Task: estimate the DFT (PBE) result for lithium lead titanium hydride (LiPbTiH6) (space group F-43m) (+2% biaxial (001) strain at constant perpendicular cell length) (remark: doubtful).
Answer: spin polarization ratio near the Fermi energy 60.19 %

Task: estimate the optB88-vdW result for zirconium titanium platinum silicide (ZrTi6PtSi8) (space group Pm) (under uniaxial strain of +2.25% in the [001] direction).
Answer: N(E) within ~0.4 eV of E_F 0.523 states/eV per atom

Q: What does PBEsol+D3(BJ) give for PbGeCS (space group P3m1) (-1.5% biaxial (0001) strain at constant perpendicular cell length)?
A: The mean magnitude of the group velocity on the Fermi surface is 2.623 10⁵ m/s.

Task: estimate the DFT (r2SCAN) result for barium strontium niobium oxide (BaSrNb2O6) (space group P4/mmm).
Answer: atomic volume 13 Å³/atom

Task: estimate the DFT (PBE) result for Pb2TiSnO6 (space group P4/mmm) (remark: doubtful).
Answer: directionally averaged hole effective mass (harmonic mean) 1.408 m_e

Task: estimate the DFT (PBEsol) result for Al6P4SbAs (space group Cm).
Answer: Hill-averaged shear modulus G_H 41.14 GPa, Hill Young's modulus E_H 104.8 GPa, Poisson's ratio (Hill) 0.274, calculated Vickers hardness (empirical relation) 6.211 GPa and v_L (polycrystal) 6.615 km s⁻¹

Q: What does DFT (PBEsol) give for SnSiO4 (space group I-4)?
A: The calculated density is 3.265 g/cc, the mean distance to the closest neighbouring atom is 1.686 angstrom, the lattice parameter along the a axis is 5.260 angstrom, the cell length c is 7.750 angstrom and the ⟨d_NN⟩ (Sn site, 4-fold coordination) is 1.942 angstrom.

Q: What does DFT (r2SCAN) give for EuSnN2 (space group P3m1) (+1.6% biaxial strain in the (0001) plane) (remark: doubtful)?
A: The spin polarization ratio near the Fermi energy is 80.76 %.

Q: What does DFT (PBE) give for Hg2Zn2S3Se (space group P3m1)?
A: The E_f is -0.4 eV/atom.

Task: estimate the PBE+D3 result for Sr2CuSbO6 (space group Fm-3m) (under uniaxial strain of -1% in the [001] direction).
Answer: N(E) within ~0.2 eV of E_F 0.192 states/eV per atom, spin polarization ratio near the Fermi energy -63.29 % and largest atomic spin magnetic moment 0.997 μ_B

Task: estimate the SevenNet-0 (machine-learned potential) result for intermetallic NbMo2 (space group I4/mmm).
Answer: Hill-averaged shear modulus G_H 34.27 GPa, Hill Young's modulus E_H 97.79 GPa, c11 280.9 GPa, c12 217.6 GPa, c13 193.4 GPa and c33 249.4 GPa

Q: What does DFT (PBEsol) give for L12 ScGa3 (space group Pm-3m) (remark: doubtful)?
A: The N(E) within ~0.2 eV of E_F is 0.453 states/eV per atom and the mean magnitude of the group velocity on the Fermi surface is 5.981 10⁵ m/s.

Q: What does WC give for lithium copper titanium sulfide (LiCuTi4S8) (space group F-43m) (under uniaxial strain of -2% in the [111] direction) (remark: doubtful)?
A: The N(E) within ~0.4 eV of E_F is 0.483 states/eV per atom.

Task: estimate the revPBE result for tin tungsten oxide (SnW3O8) (space group R-3).
Answer: N(E) within ~0.4 eV of E_F 0.470 states/eV per atom

Task: estimate the PET-OMAD-S+D3(BJ) (machine-learned potential) result for CdHgCl2Br2 (space group P21/m) (P21/m ordering, 0% unlike pairs).
Answer: atomic volume 26 Å³/atom

Task: estimate the DFT (PBEsol) result for germanium oxide (GeO2) (space group Pccn).
Answer: calculated density 3.596 g/cc, mean distance to the closest neighbouring atom 1.731 angstrom, lattice parameter along the a axis 4.969 angstrom, b-axis length 8.761 angstrom, cell length c 8.879 angstrom and ⟨d_NN⟩ (Ge site, 4-fold coordination) 1.739 angstrom
Experimentally, GeO2 (tetragonal, P42/mnm) has a density of 6.3 g/cm³.

Q: What does HSE06@PBE give for magnesium zinc oxide (Mg3ZnO4) (space group Cmmm) (under uniaxial strain of -0.8% in the [010] direction)?
A: The calculated smallest valence-to-conduction band gap at the same k-point is 5.079 eV.

Q: What does revTPSS give for beta-Nb2N (space group P-31m) (-3.6% biaxial strain in the (0001) plane) (remark: doubtful: the k-mesh, or the interpolation on it, may be too coarse)?
A: The N(E) within ~0.2 eV of E_F is 0.365 states/eV per atom.

Q: What does MACE-MPA-0 (machine-learned potential) give for intermetallic MnFePtCo5 (space group Pmmm)?
A: The atomic volume is 12 Å³/atom.

Q: What does DFT (PBE) give for InGa4Al3N8 (space group Cm) (+3% uniaxial strain along [001], other dimensions held) (remark: doubtful)?
A: The directionally averaged hole effective mass (harmonic mean) is 0.612 m_e.

Task: estimate the DFT (PBE) result for tantalum niobium antimonide (Ta5NbSb2) (space group P-4m2).
Answer: N(E) within ~0.2 eV of E_F 0.380 states/eV per atom

Q: What does DFT (PBEsol) give for Mg6SnS4Te3 (space group Immm) (-0.5% biaxial strain parallel to (001))?
A: The ΔE vs. the undeformed cell is 0.451 meV atom⁻¹ and the mean biaxial stress (tension positive) is -0.632 GPa.

Task: estimate the PET-MAD-S 1.6 (machine-learned potential) result for cadmium zinc sulfide (CdZnS2) (space group P3m1) (+1% biaxial strain parallel to (0001)).
Answer: atomic volume 23 Å³/atom

Q: What does MACE-MPA-0 (machine-learned potential) give for lead lanthanum niobium oxide (Pb2LaNbO6) (space group Pmm2) (-3% strain along [001], no Poisson relaxation)?
A: The ΔE vs. the undeformed cell is 2.242 meV atom⁻¹ and the longitudinal stress in uniaxial tension (+) or compression (−) is -1.349 GPa.

Task: estimate the DFT (PBEsol) result for BaSrHfTiO6 (space group Pmmm) (under uniaxial strain of -1.5% in the [001] direction).
Answer: atomic volume 13 Å³/atom

Q: What does DFT (PBEsol) give for hafnium zirconium oxide (HfZr3O8) (space group Amm2)?
A: The electron band mass is 0.79 m_e.

Q: What does DFT (r2SCAN) give for rock-salt LuSe (space group Fm-3m)?
A: The atomic volume is 22 Å³/atom.
Measurements on it find a volume of 21.67 Å³/atom (diffraction).

Q: What does DFT (r2SCAN) give for platinum bismuth antimonide (PtBiSb) (space group R3)?
A: The N(E) within ~0.4 eV of E_F is 0.239 states/eV per atom.

Task: estimate the MACE-MPA-0 (machine-learned potential) result for TiMoSi2 (space group Pmm2) (remark: doubtful: it relaxed to a cell whose proportions differ from the given one's by over 8%).
Answer: lowest optical phonon frequency at Γ (imaginary shown as negative) 82.94 cm-1

Task: estimate the MEAM (force field) result for CoCu (space group Cmmm) (at 5 GPa) (remark: doubtful: it relaxed to a cell whose proportions differ from the given one's by over 8%).
Answer: atomic volume 11 Å³/atom

Q: What does DFT (LDA) give for TaNbN2 (space group P-6m2) (+4.5% uniaxial strain along [11-20], other dimensions held)?
A: The mean distance to the closest neighbouring atom is 2.209 angstrom, the shortest Nb nearest-neighbour distance is 2.218 angstrom and the longest Nb–neighbour distance in the first coordination sphere is 2.253 angstrom.

Q: What does PBE0@PBE give for Li5Cl4Br (space group Immm) (at 7.5 GPa)?
A: The calculated smallest valence-to-conduction band gap at the same k-point is 8.256 eV.